tantala (Ta₂O₅) (Pbam) by HSE06@PBE -> theoretical band gap 4.9 eV; vs experiment: Ta2O5 (phase not stated): band gap 4.2 eV (300 K)
ordered Mg₀.₅Zn₀.₅SnO₃ (Pm), +1% [010] uniaxial strain by HSE06@PBE -> theoretical band gap 2.1 eV
α-magnesium chloride (R-3m), +1.2% biaxial strain parallel to (0001) by HSE06@PBE -> theoretical band gap 6.8 eV; vs experiment: unstrained MgCl2 (R-3m): band gap 9.2 eV
β-magnesium pyrophosphate, -0.8% biaxial strain parallel to (001) by PBE0@PBE -> theoretical band gap 8.4 eV
ordered ZnS₀.₅Se₀.₅ (P6₃mc), +1% biaxial strain parallel to (0001) by GLLB-SC -> theoretical band gap 2.4 eV
AlB2N2P (Cm) by r²SCAN+rVV10 -> theoretical band gap 1.7 eV
NbAl₂ (P6/mmm) by revPBE -> theoretical band gap 0.0 eV
zinc-blende ZnO, -0.5% biaxial strain parallel to (111) by HSE06 -> theoretical band gap 2.3 eV; vs experiment: unstrained ZnO (zinc blende, F-43m): band gap 3.27 eV
MnFeNi₆ (P4/mmm), +3.6% [001] uniaxial strain by r2SCAN -> theoretical band gap 0.0 eV
LaZnSn (Ima2), +1.6% uniaxial strain along [010] by revPBE -> theoretical band gap 0.0 eV
M'-yttrium tantalate, -1% biaxial strain parallel to (100) by PBE -> theoretical band gap 4.1 eV; vs experiment: YTaO4 (P2/c): optical gap 5.1 eV (at an unstated temperature, from absorption and luminescence, on a powder)
zinc gallate spinel by HSE06@PBE -> theoretical band gap 4.0 eV